{"compound": "Hf2PbBaO6", "space_group": "P4/mmm", "system": "-0.8% isotropic strain within the (001) plane", "method": "DFT-PBEsol", "calculated band gap [eV]": 3.40}
{"compound": "Si3GeSn2", "space_group": "Imm2", "system": "+2% isotropic strain within the (001) plane", "method": "DFT-PBE", "V/N [A^3/atom]": 26.2}
{"compound": "Ta2IrAl", "space_group": "Pmmm", "method": "DFT-PBEsol", "formation energy per atom [eV/atom]": -0.43}
{"compound": "NbSSe", "system": "freestanding sheet, in-plane εxx = εyy = +1%", "method": "DFT-PBE", "calculated band gap [eV]": 0.00}
{"compound": "GaIn2NAs2", "space_group": "P3m1", "method": "DFT-PBEsol", "lowest optical-branch frequency at the BZ center (negative for an imaginary mode) [cm-1]": 37.20}
{"compound": "HfN", "space_group": "P63/mmc", "system": "pressure: 5 GPa, input prototype: NiAs", "method": "DFT (r2SCAN)", "DOS near EF (about ±0.2 eV) [states/eV per atom]": 0.322}
{"compound": "NbC", "space_group": "F-43m", "method": "DFT-PBEsol", "D_calc [g/cm^3]": 6.306, "mean nearest-neighbour distance [Å]": 2.078, "a-axis length [Å]": 4.799, "minimum distance from Nb to any other atom [Å]": 2.078, "experiment": "NbC (rock-salt, Fm-3m): density = 7.6 g/cm³"}
{"compound": "Bi2O2Se", "space_group": "I4/mmm", "system": "-0.75% uniaxial strain parallel to [001]", "method": "DFT-PBE", "lowest optical-branch frequency at the BZ center (negative for an imaginary mode) [cm-1]": 25.14}
{"compound": "Al2Ga5InSe8", "space_group": "P3m1", "method": "DFT (LDA)", "remark": "doubtful: it includes the strain energy of another functional's geometry", "formation energy per atom [eV/atom]": -0.56}
{"compound": "beta-Si3N4", "space_group": "P63/m", "system": "+0.75% biaxial strain in the (11-20) plane", "method": "GFN1-xTB (tight binding)", "V/N [A^3/atom]": 11.4, "experiment": "unstrained Si3N4 (P63/m): volume = 10.42 Å³/atom (diffraction)"}
{"compound": "PbSe", "system": "sheet, -2% biaxial strain in its plane", "method": "LAK", "electron affinity (EA) [eV]": 2.46}
{"compound": "Ge2SSe", "system": "freestanding sheet, +0.5% in-plane uniaxial strain perpendicular to the shortest lattice vector", "method": "DFT-PBEsol", "IP [eV]": 4.43}
{"compound": "ScBAs2", "space_group": "Cm", "system": "+1.5% isotropic strain within the (001) plane", "method": "DFT-PBE", "V/N [A^3/atom]": 17.9}
{"compound": "Al2NP", "space_group": "R3m", "system": "-1% isotropic strain within the (11-20) plane", "method": "DFT-PBEsol", "perpendicular strain ε⊥ along the (11-20) normal [%]": 0.829}
{"compound": "rutile SnO2", "space_group": "P42/mnm", "system": "+2.4% biaxial strain in the (110) plane", "method": "DFT-PBE", "lowest optical-branch frequency at the BZ center (negative for an imaginary mode) [cm-1]": 123.8}
{"compound": "MoWTe4", "system": "sheet, +0.75% biaxial strain in its plane", "method": "DFT (LDA)", "lowest optical-branch frequency at the BZ center (negative for an imaginary mode) [cm-1]": 73.40}
{"compound": "Mo2S3Se", "space_group": "Pmm2", "system": "+3.6% isotropic strain within the (010) plane", "method": "PET-OMat-S+D3(BJ) (machine-learned potential)", "V/N [A^3/atom]": 19.0}
{"compound": "AlY3N4", "space_group": "P3m1", "method": "DFT (LDA)", "remark": "doubtful: it includes the strain energy of another functional's geometry", "formation energy per atom [eV/atom]": -1.65}
{"compound": "SnPb6S7", "space_group": "R-3", "system": "-1% uniaxial strain parallel to [11-20]", "method": "PET-OMAD-S (machine-learned potential)", "E(ε) − E(0) [meV per atom]": 0.324, "σ (uniaxial, tension positive) [GPa]": -0.415}
{"compound": "VAlCu4O6", "space_group": "F222", "method": "DFT-PBE", "DOS near EF (about ±0.4 eV) [states/eV per atom]": 0.478, "spin polarisation near the Fermi level [%]": 58.36, "maximum atom-resolved spin moment [Bohr magnetons]": 1.086}
{"compound": "Mo2W2Se3Te5", "space_group": "Pm", "system": "shear strain of +3.38% between the [100] and [010] directions", "method": "PBE+D3(BJ)", "mean nearest-neighbour distance [Å]": 2.650, "shortest center-to-vertex distance in the Mo coordination polyhedron [Å]": 2.517, "largest Mo–ligand distance in the first coordination shell [Å]": 2.879}
{"compound": "In2Sc5N7", "space_group": "C2/m", "method": "PET-OMat-S (machine-learned potential)", "lowest optical-branch frequency at the BZ center (negative for an imaginary mode) [cm-1]": 110.5}
{"compound": "Pd7Se2", "space_group": "P21/c", "system": "-1.2% isotropic strain within the (010) plane", "method": "DFT-PBE", "calculated band gap [eV]": 0.00}
{"compound": "Ca6As2Cl3Br3", "space_group": "Pmmm", "method": "DFT-PBEsol", "a-axis length [Å]": 5.723, "unit cell dimension b [Å]": 5.837, "lattice parameter c [Å]": 11.56, "D_calc [g/cm^3]": 3.166, "mean nearest-neighbour distance [Å]": 2.865, "shortest center-to-vertex distance in the Br coordination polyhedron [Å]": 2.861}
{"compound": "Mo3WS8", "space_group": "P-6m2", "system": "+1% isotropic strain within the (0001) plane", "method": "PBE+D3(BJ)", "V/N [A^3/atom]": 17.6}
{"compound": "Zn3MgO4", "space_group": "Pmm2", "system": "at 10 GPa", "method": "DFT-PBEsol", "remark": "without LO-TO splitting", "highest optical phonon frequency at Γ [cm-1]": 611}
{"compound": "wurtzite ZnS", "space_group": "P63mc", "system": "-0.75% biaxial strain in the (10-10) plane", "method": "SCAN", "electron effective mass m* [m_e]": 0.20, "experiment": "unstrained ZnS (P63mc): electron mass = 0.28 m_e (experimental value quoted from Madelung's 1992 compilation)"}
{"compound": "Ge2ZrSiO6", "space_group": "Pmm2", "method": "DFT-PBEsol", "D_calc [g/cm^3]": 4.934, "mean nearest-neighbour distance [Å]": 1.862, "a-axis length [Å]": 3.807, "unit cell dimension b [Å]": 7.170, "lattice parameter c [Å]": 4.446, "average distance from the Si site to its first coordination shell [Å]": 1.608}
{"compound": "IrLaSi3", "space_group": "I4mm", "method": "DFT (r2SCAN)", "DOS near EF (about ±0.2 eV) [states/eV per atom]": 0.296}
{"compound": "NiCo3Ge4", "space_group": "R3", "system": "+1.6% isotropic strain within the (0001) plane", "method": "DFT (LDA)", "V/N [A^3/atom]": 11.9}
{"compound": "2H-SnS2", "space_group": "P-3m1", "system": "+2.25% shear strain between [11-20] and [0001]", "method": "GW (G0W0@PBE)", "calculated direct gap Eg,dir [eV]": 2.495, "experiment": "unstrained SnS2 (P-3m1): smallest direct gap = 2.88 eV (optical measurement)"}
{"compound": "SnCu3Ag3Sb", "space_group": "Pmm2", "method": "DFT-PBEsol", "formation energy per atom [eV/atom]": 0.06}